PBEsol predicts that Fe6BN2 (P-31m) (at 15 GPa) has a cell parameter a of 4.652 angstrom, a length of lattice vector c of 4.210 angstrom, a D_calc of 7.869 g/cm3, a nearest-neighbor distance averaged over all atoms of 1.862 angstrom and a mean bond length between the B site and its 6 nearest neighbours of 1.926 angstrom. r2SCAN+D3(BJ) gives monoclinic C10H4Bi2S2 (P2_1/c) (-1% biaxial strain in the (001) plane) a cell parameter a of 3.494 angstrom, a unit-cell parameter b of 8.876 angstrom, a length of lattice vector c of 16.33 angstrom, a D_calc of 4.003 g/cm3, a nearest-neighbor distance averaged over all atoms of 1.382 angstrom and a distance from sulfur to the closest atom in its first coordination shell of 1.706 angstrom. HSE06+D3 gives trigonal TiP2O6F2 (P-3) (at 0.5 GPa) a cell parameter a of 5.139 angstrom, a length of lattice vector c of 6.148 angstrom, a D_calc of 2.879 g/cm3, a nearest-neighbor distance averaged over all atoms of 1.547 angstrom, a distance from oxygen to the closest atom in its first coordination shell of 1.502 angstrom and a first-shell O bond distance (max.) of 1.502 angstrom. PBEsol predicts that rhombohedral Nb3WS6 (R3) has a cell parameter a of 5.691 angstrom, a length of lattice vector c of 18.41 angstrom, a D_calc of 6.319 g/cm3 and a nearest-neighbor distance averaged over all atoms of 2.422 angstrom. r²SCAN predicts that monoclinic Ca2NiN2 (C2/m) (-1% uniaxial strain along [010]) has a cell parameter a of 10.75 angstrom, a unit-cell parameter b of 4.866 angstrom, a length of lattice vector c of 6.843 angstrom, a D_calc of 3.695 g/cm3, a nearest-neighbor distance averaged over all atoms of 2.044 angstrom and a distance from nickel to the closest atom in its first coordination shell of 1.819 angstrom. Measurements on unstrained Ag2ZnSiS4 (monoclinic, Pc) find a density of 4.366 g/cm³ (calculated from X-ray cell). HSE06 predicts that Ag2ZnSiS4 (I-4) (-3% biaxial strain in the (001) plane) has a cell parameter a of 5.542 angstrom, a length of lattice vector c of 10.73 angstrom, a D_calc of 4.408 g/cm3, a nearest-neighbor distance averaged over all atoms of 2.256 angstrom, a distance from zinc to the closest atom in its first coordination shell of 2.344 angstrom and a first-shell Zn bond distance (max.) of 2.344 angstrom. r2SCAN+D3(BJ) gives monoclinic Sb2O3 (C2/m) (remark: doubtful: two programs disagree under rev-vdW-DF2) a cell parameter a of 9.635 angstrom and a length of lattice vector c of 6.601 angstrom. PBEsol predicts that monoclinic CMn2 (C2/m) (spins up-up-down-down) has a cell parameter a of 4.812 angstrom, a unit-cell parameter b of 2.725 angstrom, a length of lattice vector c of 4.278 angstrom, a D_calc of 7.216 g/cm3 and a nearest-neighbor distance averaged over all atoms of 1.922 angstrom. r²SCAN predicts that tetragonal SnC9Si2 (P-4m2) has a cell parameter a of 2.852 angstrom, a length of lattice vector c of 12.78 angstrom, a D_calc of 4.520 g/cm3, a nearest-neighbor distance averaged over all atoms of 1.732 angstrom, a distance from carbon to the closest atom in its first coordination shell of 1.637 angstrom and a first-shell C bond distance (max.) of 1.837 angstrom. r²SCAN gives orthorhombic ordered Ta1.5Nb1.5W (Imm2) (at 4 GPa) a cell parameter a of 3.233 angstrom, a unit-cell parameter b of 4.622 angstrom, a length of lattice vector c of 18.32 angstrom, a D_calc of 14.43 g/cm3, a nearest-neighbor distance averaged over all atoms of 2.779 angstrom and a distance from tantalum to the closest atom in its first coordination shell of 2.803 angstrom. PBEsol predicts that orthorhombic Co2Pt2NiAl5 (Amm2) has a cell parameter a of 2.941 angstrom, a unit-cell parameter b of 4.153 angstrom, a length of lattice vector c of 20.77 angstrom, a D_calc of 9.185 g/cm3, a nearest-neighbor distance averaged over all atoms of 2.473 angstrom and a distance from platinum to the closest atom in its first coordination shell of 2.546 angstrom. r²SCAN gives hexagonal Y3Sc3RhPbSi (P-6) (-1.2% biaxial strain in the (0001) plane) a cell parameter a of 7.607 angstrom, a length of lattice vector c of 4.270 angstrom, a D_calc of 5.741 g/cm3, a nearest-neighbor distance averaged over all atoms of 2.922 angstrom, a distance from scandium to the closest atom in its first coordination shell of 2.788 angstrom and a first-shell Sc bond distance (max.) of 3.547 angstrom. r²SCAN predicts that Sn3Ge7Si2 (Cm) (+1% biaxial strain in the (010) plane) has a cell parameter a of 15.59 angstrom, a unit-cell parameter b of 4.089 angstrom, a length of lattice vector c of 9.982 angstrom, a D_calc of 4.998 g/cm3, a nearest-neighbor distance averaged over all atoms of 2.503 angstrom and a distance from germanium to the closest atom in its first coordination shell of 2.418 angstrom. r²SCAN gives Mg6Pd8SbAs (P2/m) (-0.5% biaxial strain in the (001) plane) a cell parameter a of 7.729 angstrom, a unit-cell parameter b of 4.467 angstrom, a length of lattice vector c of 7.807 angstrom, a D_calc of 7.802 g/cm3, a nearest-neighbor distance averaged over all atoms of 2.709 angstrom and a distance from arsenic to the closest atom in its first coordination shell of 2.702 angstrom. r²SCAN predicts that rhombohedral Sc2BiS (R-3m) has a cell parameter a of 3.902 angstrom, a length of lattice vector c of 19.96 angstrom, a D_calc of 6.262 g/cm3 and a nearest-neighbor distance averaged over all atoms of 2.731 angstrom. In experiments on C16H12N2O8PtS4 (P-1), a = 7.701, b = 8.451, c = 8.682 Å (173 K, X-ray diffraction, on the paper's own axes). r2SCAN+D3(BJ) gives triclinic C16H12N2O8PtS4 (P-1) (at 2 GPa) a cell parameter a of 7.469 angstrom, a unit-cell parameter b of 7.805 angstrom, a length of lattice vector c of 8.699 angstrom, a D_calc of 2.601 g/cm3, a nearest-neighbor distance averaged over all atoms of 1.214 angstrom and a distance from platinum to the closest atom in its first coordination shell of 2.289 angstrom. r²SCAN predicts that monoclinic V2MnSn5Si (C2) has a cell parameter a of 5.308 angstrom, a unit-cell parameter b of 9.152 angstrom, a length of lattice vector c of 7.219 angstrom, a D_calc of 7.373 g/cm3, a nearest-neighbor distance averaged over all atoms of 2.736 angstrom and a β (conventional cell) of 90.83 °. Measurements on unstrained CsIn3 (I-4m2) find a = 7.047, c = 16.803 Å (diffraction). HSE06 gives tetragonal CsIn3 (I-4m2) (-1.5% uniaxial strain along [001]) a cell parameter a of 7.178 angstrom, a length of lattice vector c of 16.69 angstrom, a D_calc of 5.530 g/cm3, a nearest-neighbor distance averaged over all atoms of 3.170 angstrom, a distance from cesium to the closest atom in its first coordination shell of 3.967 angstrom and a first-shell Cs bond distance (max.) of 4.647 angstrom. Experimentally, CF4 (C2/c) has a = 8.435, b = 4.32, c = 8.48 Å (diffraction, on the paper's own axes). HSE06+D3 predicts that α-CF4 (C2/c) has a cell parameter a of 8.541 angstrom, a unit-cell parameter b of 4.304 angstrom, a length of lattice vector c of 8.371 angstrom, a D_calc of 2.175 g/cm3, a nearest-neighbor distance averaged over all atoms of 1.326 angstrom and a β (conventional cell) of 119.1 °. r²SCAN gives Mg3Y3Au2Cu (P-62m) a cell parameter a of 7.586 angstrom, a length of lattice vector c of 4.006 angstrom, a D_calc of 6.630 g/cm3, a nearest-neighbor distance averaged over all atoms of 2.871 angstrom, a distance from copper to the closest atom in its first coordination shell of 2.702 angstrom and a first-shell Cu bond distance (max.) of 2.702 angstrom. r²SCAN gives ZrNbMo2Cr4C4 (I4mm) (at 5 GPa) a cell parameter a of 4.387 angstrom, a length of lattice vector c of 14.09 angstrom, a D_calc of 7.740 g/cm3, a nearest-neighbor distance averaged over all atoms of 2.001 angstrom, a distance from zirconium to the closest atom in its first coordination shell of 2.194 angstrom and a first-shell Zr bond distance (max.) of 2.222 angstrom. r²SCAN predicts that tetragonal CuAuLi8 (I4_1/a) has a cell parameter a of 8.799 angstrom, a length of lattice vector c of 8.249 angstrom, a D_calc of 3.287 g/cm3, a nearest-neighbor distance averaged over all atoms of 2.717 angstrom, a distance from gold to the closest atom in its first coordination shell of 2.764 angstrom and a first-shell Au bond distance (max.) of 2.811 angstrom. PBEsol gives HfFe2B2 (I4/mmm) (-0.75% biaxial strain in the (001) plane) a cell parameter a of 3.345 angstrom, a length of lattice vector c of 8.938 angstrom, a D_calc of 10.36 g/cm3, a nearest-neighbor distance averaged over all atoms of 2.100 angstrom, a distance from hafnium to the closest atom in its first coordination shell of 2.541 angstrom and a first-shell Hf bond distance (max.) of 2.791 angstrom. rVV10 predicts that C14H6Br2O2 (P-1) (at 4 GPa) has a cell parameter a of 6.608 angstrom, a unit-cell parameter b of 7.752 angstrom, a length of lattice vector c of 10.82 angstrom, a D_calc of 2.562 g/cm3, a nearest-neighbor distance averaged over all atoms of 1.256 angstrom and a distance from carbon to the closest atom in its first coordination shell of 1.084 angstrom. In the lab, BaBiO3 (perovskite, C2/m) shows a = 4.354 Å (pseudo-cubic cell parameter of monoclinic crystal, powder x-ray diffraction, on the paper's own axes). In the lab, unstrained BaBiO3 (orthorhombic) shows a density of 7.88 g/cm³. r²SCAN predicts that monoclinic BaBiO3 (C2/m) (+4.5% uniaxial strain along [001]) has a cell parameter a of 10.74 angstrom, a unit-cell parameter b of 6.054 angstrom, a length of lattice vector c of 6.494 angstrom, a D_calc of 7.744 g/cm3, a nearest-neighbor distance averaged over all atoms of 2.283 angstrom and a distance from bismuth to the closest atom in its first coordination shell of 2.126 angstrom. PBEsol predicts that Fe3CoNi8 (Cmmm) (+1.5% biaxial strain in the (001) plane) has a cell parameter a of 4.987 angstrom, a unit-cell parameter b of 14.95 angstrom, a length of lattice vector c of 3.453 angstrom, a D_calc of 8.979 g/cm3, a nearest-neighbor distance averaged over all atoms of 2.462 angstrom and a distance from iron to the closest atom in its first coordination shell of 2.460 angstrom. HSE06 predicts that orthorhombic SrAu2GeS2Se2 (P2_12_12) has a cell parameter a of 7.590 angstrom, a unit-cell parameter b of 8.652 angstrom, a length of lattice vector c of 6.519 angstrom, a D_calc of 6.022 g/cm3 and a nearest-neighbor distance averaged over all atoms of 2.401 angstrom. In experiments on Fe (Im-3m), a = 2.87 Å (298 K) and the density is 7.86 g/cm³ (bc cubic, 293 K). PBEsol gives bcc Fe a cell parameter a of 2.785 angstrom, a D_calc of 8.590 g/cm3, a nearest-neighbor distance averaged over all atoms of 2.412 angstrom, a distance from iron to the closest atom in its first coordination shell of 2.412 angstrom and a first-shell Fe bond distance (max.) of 2.412 angstrom. r²SCAN predicts that CsGeO6I (P312) (remark: doubtful: two programs disagree under PBEsol) has a cell parameter a of 5.042 angstrom and a nearest-neighbor distance averaged over all atoms of 2.022 angstrom. r²SCAN predicts that NiPtGe4 (P21212) has a cell parameter a of 5.710 angstrom, a unit-cell parameter b of 6.015 angstrom, a length of lattice vector c of 5.800 angstrom, a D_calc of 9.075 g/cm3 and a nearest-neighbor distance averaged over all atoms of 2.423 angstrom. r²SCAN gives Sc2TaCo (Imm2) (-1% biaxial strain in the (010) plane) a cell parameter a of 3.183 angstrom, a unit-cell parameter b of 4.762 angstrom, a length of lattice vector c of 9.445 angstrom, a D_calc of 7.652 g/cm3, a nearest-neighbor distance averaged over all atoms of 2.592 angstrom and a distance from cobalt to the closest atom in its first coordination shell of 2.428 angstrom. PBEsol gives tetragonal Ti4WIn3 (P4/mmm) a cell parameter a of 3.191 angstrom, a length of lattice vector c of 13.98 angstrom, a D_calc of 8.395 g/cm3 and a nearest-neighbor distance averaged over all atoms of 2.823 angstrom.